| Crystal | Space group | Case | expt. | Functional | Remark | Calculated direct band gap [eV] |
|---|---|---|---|---|---|---|
| CdZnO2 | P3m1 | +2.4% biaxial strain in the (0001) plane | - | GGA-PBE | doubtful: the gap is so narrow that the bands may be crossed or inverted | 0.098 |
| TiSiN2O | P2_1 | +4.5% biaxial (001) strain at constant perpendicular cell length | - | PW91 | - | 2.137 |
| 1T-SnSe2 | P-3m1 | - | smallest direct gap = 1.97 eV (CdI2 type, single crystal, 77 K, allowed direct transitions, optical absorption edge) | GW (G₀W₀@PBE) | - | 1.385 |
| BaSnZr2O6 | P4/mmm | on the lattice of BaSnTi2O6 | - | GGA-PBE | - | 3.271 |
| Ga2AlN3 | Cm | -0.75% (001) biaxial strain | Ga2AlN3 (alloy, P63mc): band gap = 4.09 eV (film, photoluminescence peak) | HSE06@PBE | - | 3.958 |
| La2ScAlO6 | P4/mmm | at 1.5 GPa | - | GGA-PBE | - | 2.930 |
| high-temperature clinoenstatite (MgSiO3) | - | -1% [001] uniaxial strain | unstrained MgSiO3 (enstatite, Pbca): band gap = 8.8 eV (300 K, normal-incidence specular reflectance) | PBEsol0 | - | 7.096 |
| CdZn3S2Te2 | Cmm2 | +1.5% uniaxial strain along [001], other dimensions held | - | rSCAN | - | 1.087 |